DFT results

The (100) surface plane of Sc₃PdO (#140) (12.1-Å-thick slab) was studied in GGA-PBEsol, where its surface energy equals 1.50 J/m2.
Within GAM, the (001) surface of Ba2Cu4Zn5 (C2/m) (18.7 Å film) is found to have a density of states within about 0.2 eV of the Fermi level of 0.486 states/eV per atom.
Within r²SCAN, neutral La_Sc (next to 12 Al and 4 Sc) in LaSc₃Al₈ (#8) (cell size N_atoms = 36) is found to have a density of states within about 0.4 eV of the Fermi level of 0.538 states/eV per atom.
The (010) surface plane of ordered Cd₀.₅Zn₀.₅O (#33) (3.4-Å-thick slab) was studied in HSEsol, where its theoretical smallest direct gap equals 3.434 eV.
LaCu₄P₃ (#123) was studied in r²SCAN, where its density of states within about 0.4 eV of the Fermi level equals 0.345 states/eV per atom.
Within r²SCAN, HfCo6Zn5 (Cmmm) is found to have a density of states within about 0.4 eV of the Fermi level of 0.946 states/eV per atom.
Within r2SCAN+D3(BJ), MgGa2Te4 (R-3m) is found to have a lattice constant a of 4.215 Å and a lattice constant c of 41.85 Å.
MoCoNi2Si5 (I-4m2) was studied in vdW-DF2 (remark: doubtful: it includes the strain energy of another functional's geometry), where its formation energy equals 0.02 eV/atom.
Within r²SCAN, the (010) surface plane of Pd₃Ag₄ (#71) (5.9-Å-thick slab) is found to have a density of states within about 0.2 eV of the Fermi level of 0.445 states/eV per atom.
Within GGA-PBEsol, Zr₂FePd (#123) is found to have a formation energy of -0.42 eV/atom.
Within TASK, the (101) surface of IrCu (P4/nmm) (10.1 Å film) is found to have a density of states within about 0.2 eV of the Fermi level of 0.850 states/eV per atom.
Within r²SCAN, the (001) surface plane of MgAg₈In₂ (#12) (12.6-Å-thick slab) is found to have a surface energy of 0.89 J/m2.
The (101) surface plane of NbV₄Mn₅ (#123) (11.3-Å-thick slab) was studied in r²SCAN, where its density of states within about 0.2 eV of the Fermi level equals 0.654 states/eV per atom.
The (001) surface plane of FePdNi₃ (#2) (10.7-Å-thick slab) was studied in r²SCAN, where its density of states within about 0.2 eV of the Fermi level equals 0.824 states/eV per atom, its spin polarisation near the Fermi level equals -62.99 % and its largest spin moment on one atom equals 3.413 μB.
The (101̄0) surface plane of Ti₃MoRh₂ (#164) (3.8-Å-thick slab) was studied in GAM, where its work function equals 3.76 eV.
Within rev-vdW-DF2, Te_P in chalcopyrite CdSiP₂ (on 1 of 16 sublattice sites) is found to have a theoretical widest gap near the Fermi level of 1.175 eV and a theoretical gap between filled and empty levels of 0.000 eV. Experiment gives undoped CdSiP2 (I-42d) a band gap of 2.2 eV.